Simulation summary

With DFT (r2SCAN), we obtain for hexagonal RbMgF3 in P63/mmc a V/N of 13.9 A^3/atom.
Calculations on Na3Nd3ZrSe8 in R-3m with r²SCAN+rVV10 yield a V/N of 27.7 A^3/atom.
Calculations on TbErAc2O6 in P21/c with DFT (r2SCAN) yield a V/N of 15.9 A^3/atom.
Calculations on Cs4Ce3AgS8 in R-3m with r²SCAN+rVV10 yield a V/N of 29.6 A^3/atom.
Calculations on Bi5Se8 in F-43m with r²SCAN+rVV10 yield a V/N of 33.0 A^3/atom.
Calculations on NpCoGe in P-1 with DFT (r2SCAN) yield a V/N of 18.9 A^3/atom.
With DFT (r2SCAN), we obtain for Li2Ag4InGa in P4/mmm a V/N of 16.7 A^3/atom.
Calculations on Mg3Rh2Pd in Cmmm with DFT (r2SCAN) yield a V/N of 15.0 A^3/atom.
Calculations on K2AgPbF6 in P21/c with DFT (r2SCAN) yield a V/N of 17.6 A^3/atom.
Calculations on RbMgFe2Br8 in P1 with r²SCAN+U+rVV10 yield a V/N of 30.1 A^3/atom.
With r²SCAN+rVV10, we obtain for TaVSe4 in C2/m a V/N of 21.8 A^3/atom.
Calculations on Cr8Co in I4/mmm with DFT (r2SCAN) yield a V/N of 12.6 A^3/atom.
Calculations on Y5Rh4Ir in P4/mmm with DFT (r2SCAN) yield a V/N of 19.9 A^3/atom.
Calculations on NaCl-type PaP with DFT (r2SCAN) yield a V/N of 22.1 A^3/atom.
With DFT (r2SCAN), we obtain for CsNbO(SO4)2 in Pnma a V/N of 16.0 A^3/atom. Experimentally, it has a volume of 15.39 Å³/atom (diffraction).
With DFT (r2SCAN), we obtain for Ag3Bi4S8 in C2/m a V/N of 23.3 A^3/atom.
Calculations on Ag5Ga4Sn in C2/m with DFT (r2SCAN) yield a V/N of 18.2 A^3/atom.
With DFT (r2SCAN), we obtain for Fe4B3 in Pnma a V/N of 8.6 A^3/atom.
Calculations on La4YAg in P4/mmm with DFT (r2SCAN) yield a V/N of 34.3 A^3/atom.
With DFT (r2SCAN), we obtain for LaSc5In6 in Immm a V/N of 23.8 A^3/atom.
With DFT (r2SCAN), we obtain for Sr2NiCu3Sn4 in P-4m2 a V/N of 21.8 A^3/atom.
With DFT (r2SCAN), we obtain for Sc2Cu7 in R-3m a V/N of 14.0 A^3/atom.
With DFT (r2SCAN), we obtain for EuMgPb in Pnma a V/N of 29.1 A^3/atom.
With DFT (r2SCAN), we obtain for NbMnAl in Imma a V/N of 15.3 A^3/atom.